Computed values

Within ωB97M-V//r2SCAN+rVV10, the reaction [C6H7N]* + MoO2Cl2 → [C6H7N]·MoO2Cl2 at a full inhibitor layer of aniline (bound by aniline → aniline*; 0.9 per nm²) on amorphous Al2O3 with 7.2 F per nm² (1.11 nm² cell) (remark: not checked against measurements; one patch of a glass that a learned potential made; the slab has a lower form) is found to have an E_TS relative to the separated reactants of 0.50 eV, a reaction barrier from the adsorbed state of 1.46 eV, an adsorbed-product state energy with respect to the isolated reactants of 0.50 eV and a ΔE_r for non-interacting reactants going to non-interacting products of 1.50 eV.
C1 Pb1 Zr2 (P6_3/mmc) (r2SCAN structure) was studied in PBEsol + Boltzmann transport with a constant mean free path (remark: the same calculation in r2SCAN missed its lab check; so anisotropic that a polycrystal's value can lie far from the mean), where its ordinary Hall effect (OHE) coefficient in a weak a-axis magnetic field at 295 K (negative for electrons) equals -3.25 ×10⁻¹⁰ m³/C, its ordinary Hall coefficient R_0 in the low-field limit (T = 295 K, H ∥ c, negative for electrons) equals -2.18 ×10⁻¹⁰ m³/C and its direction-averaged ordinary low-field Hall coefficient R_H at 295 K (negative for electrons) equals -2.90 ×10⁻¹⁰ m³/C.
Within r2SCAN-D4//ωB97X-D3(BJ), the gas-phase dissociative ionization e⁻ + SiMe3(OtBu) → SiMe2(OtBu)⁺ + CH3 + 2 e⁻ (remark: not checked against measurements) is found to have a 0 K thermochemical threshold energy of 9.45 eV.
an O vacancy with 2 N in place of 2 O beside it near the interface of amorphous Al2O3 on amorphous InGaZnO4 (0.6 Å into the amorphous Al2O3 from interface 1) was studied in hybrid DFT (HSE06) (remark: one site in one model; the defect moves or rebonds away from this site), where its M_tot (spin) for charge state +4 equals 0.00 μB.
Within ωB97X-D3(BJ), the gas-phase formation of GaHF2 and SiH3SiH2F from GaF3 and Si2H6 via ligand exchange is found to have an activation entropy ΔS‡ at 298 K and 1 bar for the singlet pathway from isolated reactants of -149.9 J/(mol K) and a ΔZPE‡ (singlet, relative to separated reactants) of 5.2 kJ/mol.
Within DFT-PBEsol, B2 RuAl is found to have a unit-cell edge length a of 2.9761 Å. In the lab, it shows a = 2.992 Å (quoted from Fleischer et al.).
Within DFT (r2SCAN), N at an interstitial site (N_i) in ordered Hf0.5Zr0.5O2 (P2_1) (an ordered alloy) is found to have a Bader charge of the N atom in charge state +3 of 0.34 e, a Bader charge of the N atom in charge state +1 of -0.23 e, a Bader charge of the N atom in charge state 0 of -0.51 e, a Bader charge of the N atom in charge state -1 of -0.91 e and a Bader charge of the N atom in charge state -3 of -1.65 e.
the aqueous-phase ligand substitution [Ni(H2O)6]²⁺ + C5H7O2⁻ → [Ni(C5H7O2)(H2O)4]⁺ + 2 H2O (ligand, in any protonation state: acetylacetonate) was studied in ωB97M-V/SMD//B3LYP-D4 with no outer waters (remark: this method missed its lab check; the method's mean absolute error on like measurements is 8.1 log units), where its log10 of the association constant at 25 °C equals 16.3 and its standard Gibbs energy of reaction (Δ_rG°) at 25 °C equals -93.3 kJ/mol.
Within r2SCAN+rVV10, the band of the bend of OH bonded to Ga (6 modes per cell) on GaAs(110), with one OH on each top Ga and one H on each top As (1.4 nm² cell) is found to have a lowest harmonic frequency in the band of 840 cm⁻¹ and a harmonic wave number of the uppermost mode in the band of 856 cm⁻¹.
the gas-phase reaction Si(CH2Ph)(OMe)3 → Si(OMe)3 + CH2Ph was studied in a collision-limit estimate on r2SCAN-D4//PBE0-D3(BJ) (remark: not checked against measurements), where its upper bound on log10(k∞/s⁻¹) at 200 °C equals -14.9, its upper bound on log10(k∞/s⁻¹) at 300 °C equals -8.8 and its upper bound on log10(k∞/s⁻¹) at 400 °C equals -4.5.
a near-interfacial In DB backed by one O and two P in the Al2O3/InP(001) heterostructure (In-terminated substrate) (0.5 Å into the InP from interface 1, the upper cation-terminated (001) face of InP against Al2O3, total charge 0, reaction: In• + H2 → In-H + H) was studied in r2SCAN+rVV10 (remark: one path at one site in one model; the released atom ends up bonded, not free; not checked against measurements), where its formation energy of the initial state from the neutral dangling bond and gas-phase H2 equals -0.12 eV, its transition-state energy relative to the isolated neutral dangling bond and gas-phase H2 equals 1.07 eV and its E(separated products) − E(separated reactants) equals 1.83 eV.
Within ωB97M-V/SMD//B3LYP-D4 with 12 explicit outer waters plus a DLPNO-CCSD(T) correction found without them, the ionization of aqueous C2H6O2 to C2H5O2⁻ and H⁺ (ligand, in any protonation state: ethylene glycol) (remark: the method's mean absolute error on like measurements is 1.0 log units) is found to have an ionisation constant pKa at 25 °C of 14.0.
gaseous InMe(hfac) (name: (hexafluoroacetylacetonato)(methyl)indium) was studied in ωB97X-D3(BJ), where its zero-point vibrational energy equals 2.789 eV.
Within hybrid DFT (HSE06), a Si dangling bond back-bonded to three C atoms near the SiO2/4H-SiC(11-20) interface (0.8 Å into the 4H-SiC from interface 1) (remark: one site in one model; this method missed its lab check) is found to have a 29Si isotropic hyperfine interaction at the main spin-bearing atom, charge state 0 of -663.2 MHz.
hexagonal 2H-WSe2 (P63/mmc) with W sites 2% occupied by Nb (3.2×10²⁰ dopants/cm³) (bulk layered crystal, periodic array of neutral dopants, at the undoped r2SCAN+rVV10 lattice, no spin-orbit coupling) was studied in r2SCAN on r2SCAN+rVV10 geometries (remark: not checked against measurements; the sampled k-points may miss some valleys), where its depth of the Fermi level below the VBM equals 0.179 eV and its E_CBM − E_F equals 1.293 eV.
Within r2SCAN+rVV10, the etch step (*Si)2SiF2 + F(g) → (*Si)SiF3 + *Si• (F• breaking the Si-Si back bond; once the site has reacted with 1 HF) on Si(100)-(2×1), with one H on each dimer atom (1.18 nm² cell) (remark: the path was followed in a higher electronic state) is found to have a ZPE correction to the reaction energy (separated reactants → product) of 0.06 eV.